Experiment gives NaAl11O17 (P63/mmc) a bulk modulus of 150 GPa (beta alumina, ceramic, nominal composition). LAK gives NaAl11O17 (sodium β-alumina) (P63/mmc, No. 194) a bulk modulus of 166 GPa. In experiments on ZnO (P63mc), the Debye temperature is 416 K. r2SCANh predicts that wurtzite ZnO (P63mc) has a Debye temperature θ_D of 409 K. In the lab, Fe4O5 (Cmcm) shows a = 2.892, b = 9.798, c = 12.583 Å (Fe4O5-I, CaFe3O5-type orthorhombic, single crystal, 293 K, single-crystal XRD, on the paper's own axes). PBE+U gives Fe4O5 (Cmcm, No. 63) an a-axis lattice constant of 2.913 angstrom, a b-axis lattice constant of 10.079 angstrom and a lattice parameter c of 12.755 angstrom. Measurements on LuPd (Pm-3m) find a = 3.422 Å (diffraction). r2SCAN+D4 gives CsCl-type LuPd (Pm-3m) an a-axis lattice constant of 3.408 angstrom. vdW-DF3-opt2 gives GdAg2 (I4/mmm, No. 139) an E_f of -0.31 eV/atom. optB88-vdW predicts that PbBi2S4 (Pnma) has a calculated energy band gap of 1.09 eV. As measured, CuInTe2 (I-42d) has a formation enthalpy of -107.1 kJ/mol. r2SCANh gives CuInTe2 (copper indium ditelluride) (I-42d, No. 122) an E_f of -0.43 eV/atom. Experiment gives ErFeO3 (Pnma) a band gap of 2.1 eV (nanostructure). r2SCAN0 predicts that ErFeO3 (erbium ferrite) (Pnma, No. 62) (remark: 4f levels left out) has a calculated E_g (direct) of 5.16 eV. In the lab, YSb (Fm-3m) shows a = 6.165 Å (NaCl type). PBE0 gives rock-salt YSb (Fm-3m) an a-axis lattice constant of 6.194 angstrom. In the lab, NiO (Fm-3m) shows a bulk modulus of 205 GPa. RPBE gives rock-salt nickelous oxide a bulk modulus of 173 GPa. Experiment gives Ag2Nb(S2)(P2S6) (Pnma) a = 12.219, b = 26.372, c = 6.752 Å (diffraction, on the paper's own axes). PBEsol gives Ag2Nb(S2)(P2S6) (Pnma) an a-axis lattice constant of 12.104 angstrom, a b-axis lattice constant of 26.313 angstrom and a lattice parameter c of 6.742 angstrom. Measurements on CaMg2Bi2 (P-3m1) find a volume of 29.57 Å³/atom (173 K, diffraction). PBEsol predicts that CaMg2Bi2 (P-3m1, No. 164) has a mean atomic volume of 29.5 Å3/atom. Experimentally, Tl2Hg3Te4 (C2/c) has an optical gap of 0.9 eV (at an unstated temperature). evGW0 gives Tl2Hg3Te4 (C2/c) (on the r2SCAN+rVV10 structure) a calculated E_g (direct) of 1.49 eV. AM05 gives Cu3Au-type Pd3Sn an E_f of -0.56 eV/atom. Experiment gives Yb2Ni12P7 (P-6) a = 9.051, c = 3.658 Å (diffraction). HSE06 predicts that Yb2Ni12P7 (P-6) has an a-axis lattice constant of 8.992 angstrom and a lattice parameter c of 3.623 angstrom. r2SCAN+rVV10 gives tetragonal sodium tetrathiophosphate (remark: the highest of several in any direction) a wavenumber of the LO mode at the zone centre of 563 cm-1. LAK predicts that NaVSi2O6 pyroxene has an E_f of -2.87 eV/atom. PBE gives AgPd(IO3)3 (P-1, No. 2) (remark: it relaxed far from the starting structure) an E_f of -0.26 eV/atom. When NaV2O5 (Pmmn) is measured, the optical gap is 0.9 eV (single crystal, 300 K, ellipsometry). G0W0 from r2SCAN predicts that NaV2O5 (Pmmn, No. 59) (on the r2SCAN+U structure) (remark: by VASP) has a calculated energy band gap of 1.81 eV. PBE0 gives CdIn2S4 (Fd-3m) an E_f of -0.75 eV/atom. When KFeO2 (Pbca) is measured, the volume is 15.55 Å³/atom (diffraction). PBE0 gives KFeO2 (potassium monoferrite) (Pbca, No. 61) a mean atomic volume of 15.8 Å3/atom. PBEsol predicts that cubic SrTiO3 (Pm-3m) has a highest vibrational frequency at Γ including longitudinal-transverse optical splitting of 764 cm-1. As measured, BeAlSiO4(OH) (P21/c) has a volume of 8.67 Å³/atom (diffraction). r2SCAN+D3 gives BeAlSiO4(OH) (P21/c) a mean atomic volume of 8.6 Å3/atom. HSE06 predicts that O'3-sodium nickel dioxide (C2/m, No. 12) has a calculated energy band gap of 2.43 eV.